ordered Na0.5Li0.5S (space group No. 194); DFT (PBEsol); theoretical bandgap energy: 1.21 eV
scandium oxide (Sc2O3) (space group No. 167), -3% [1-100] uniaxial strain; DFT (PBEsol); strain-induced change in total energy: 7.599 meV per atom; longitudinal stress in uniaxial tension (+) or compression (−): -6.999 GPa
In2Cd (space group No. 139), in the unit cell of Hg2Cd; SCAN; DOS within ~0.2 eV of EF: 0.432 states/eV per atom
zinc silicon nitride (ZnSiN2) (space group No. 156), -1.6% [1-100] uniaxial strain; PET-OMAD-S (machine-learned potential) (remark: without LO-TO splitting); ω_max(Γ): 1007 cm^-1
rutile-type cobalt(II) fluoride; DFT (PBEsol); highest spin moment of any atom: 2.558 Bohr magnetons; vs expt.: ordered moment = 2.57 μB (rutile, powder, for Co, neutron diffraction)
Ti2Pt2GeSi (space group Pmn21); DFT-LDA (remark: doubtful: it includes the strain energy of another functional's geometry); ΔHf: -0.95 eV atom⁻¹
Ga4P2AsSb (space group R3m); PET-OMat-S (machine-learned potential); polycrystalline shear modulus in the Voigt-Reuss-Hill approximation: 36.26 GPa; VRH-averaged elastic modulus E: 90.19 GPa; elastic stiffness c11: 110.2 GPa; elastic stiffness c12: 32.66 GPa; elastic stiffness c13: 29.29 GPa; elastic stiffness c33: 125.3 GPa
perovskite barium stannate; AM05; volume: 14.4 A^3/atom; vs expt.: volume = 13.87 Å³/atom (diffraction)
γ-triphosphorus pentanitride, (001) plane strained biaxially by +2.4%, remaining dimensions unchanged; DFT (PBEsol) (remark: without LO-TO splitting); ω_max(Γ): 1143 cm^-1
TaVF (space group Cm), +1% biaxial strain in the (001) plane; RPBE; DOS within ~0.2 eV of EF: 0.557 states/eV per atom; average Fermi velocity: 3.565 10⁵ m/s
AgNiAl3 (space group No. 156); DFT (PBE); ΔHf: -0.30 eV atom⁻¹
CoPd (space group P3m1), -2.4% uniaxial strain along [0001]; PET-OMat-S (machine-learned potential); volume: 13.2 A^3/atom